Calculated properties

Li8SrCaB4O12 (P2/m) by GGA-PBE => computed energy band gap 4.58 eV
TiSnSe<sub>4</sub>, nanosheet, +1.5% biaxial strain in its plane by LDA => electronic density of states near the Fermi level (within about 0.2 eV) 0.223 states/eV per atom, strain energy 4.388 meV atom⁻¹, average in-plane stress σ<sub>2D</sub> (+ tensile, − compressive) 1.162 N/m
Rh2Cu3Al3 (P-6m2) by GGA-PBE => density ρ 6.776 g/cm3, mean nearest-neighbour (NN) spacing 2.458 Å, lattice constant a 4.202 Å, lattice constant c 7.652 Å, average distance from the Rh site to its 11 nearest neighbors 2.621 Å
HfTaSi4 (Pmma) by GGA-PBE => V/N 15.8 Å³ per atom
Ni<sub>5</sub>Au<sub>3</sub> (I4/mmm) by SevenNet-0 (machine-learned potential) => V/N 13.7 Å³ per atom
FeMn<sub>2</sub>CSn (P4/mmm) by GGA-PBEsol => electronic density of states near the Fermi level (within about 0.2 eV) 0.961 states/eV per atom, spin polarization near E<sub>F</sub> -16.43 %, largest on-site spin moment 1.240 μ_B
Sr<sub>2</sub>OsGeO<sub>6</sub> (Fm-3m) by MACE-MPA-0 (machine-learned potential) => E<sub>f</sub> -2.05 eV atom⁻¹
Co<sub>3</sub>Cu (I4/mmm), +1.6% biaxial strain in the (110) plane by GGA-PBEsol => lattice constant a 3.512 Å, lattice constant c 7.103 Å, density ρ 9.117 g/cm3, mean nearest-neighbour (NN) spacing 2.448 Å, shortest Co–neighbor distance in the first coordination shell 2.448 Å, longest Co–neighbour distance in the first coordination sphere 2.518 Å
Si3CO8 (C2) by SevenNet-0 (machine-learned potential) (remark: without LO-TO splitting) => highest-frequency Γ mode without LO–TO splitting 1146 1/cm
Hf<sub>3</sub>MoTi<sub>2</sub>N<sub>6</sub> (C2/m) by r²SCAN => average distance from the Mo site to its 6 nearest neighbors 2.261 Å
RuNiAl<sub>2</sub> (Cmmm), +3% uniaxial strain along [100] by GGA-PBE => electronic density of states near the Fermi level (within about 0.2 eV) 0.252 states/eV per atom
Mn2As (P4/nmm) by r²SCAN => V/N 15.7 Å³ per atom [experimental value: volume = 14.86 Å³/atom (diffraction)]
LiTiO2 (R3m) by LDA (VWN) => electronic density of states near the Fermi level (within about 0.2 eV) 0.390 states/eV per atom, average band velocity magnitude at E<sub>F</sub> 3.903 10⁵ m/s
La3Ti2N3O4 (I-4m2), at 4 GPa by r²SCAN => computed energy band gap 1.35 eV
RhCoAl<sub>4</sub> (P4/mmm) by MACE-MPA-0 (machine-learned potential) => E<sub>f</sub> -0.56 eV atom⁻¹
ZnB4Sn (Pmmm, No. 47) by SevenNet-0 (machine-learned potential) (remark: doubtful: it relaxed to a cell whose proportions differ from the given one's by over 8%) => V/N 11.2 Å³ per atom
NbMoCSi (R3m), -3.6% biaxial strain in the (11-20) plane by GGA-PBEsol => electronic density of states near the Fermi level (within about 0.2 eV) 0.753 states/eV per atom, average band velocity magnitude at E<sub>F</sub> 3.805 10⁵ m/s, strain energy 31.18 meV atom⁻¹, avg. in-plane stress (+ = tension) -10.94 GPa
WTiO<sub>4</sub> (I-4m2), +1.5% biaxial strain in the (001) plane by r²SCAN => strain perpendicular to the (001) plane -0.555 %
NaLaSn2O6 (I-42m) by HSE06@PBE => computed energy band gap 3.68 eV
half-Heusler ZrCoBi, +4.5% biaxial strain in the (110) plane, other dimensions held by r²SCAN => mean nearest-neighbour (NN) spacing 2.716 Å, shortest Bi–neighbor distance in the first coordination shell 2.737 Å, longest Bi–neighbour distance in the first coordination sphere 2.781 Å
MgCoO<sub>2</sub> (Pmc2<sub>1</sub>), -1.5% biaxial strain in the (001) plane by GGA-PBEsol => longest O–neighbour distance in the first coordination sphere 1.978 Å, strain perpendicular to the (001) plane 1.700 %
Na3As-type Na<sub>3</sub>P by PW91 => V/N 23.9 Å³ per atom [experimental value: volume = 23.32 Å³/atom (165 K, diffraction)]
TiMoSe<sub>3</sub>Te, nanosheet by PET-OMat-S (machine-learned potential) => E<sub>f</sub> -0.69 eV atom⁻¹
Sc3YAl2N6 (Cm) by r²SCAN => V/N 13.3 Å³ per atom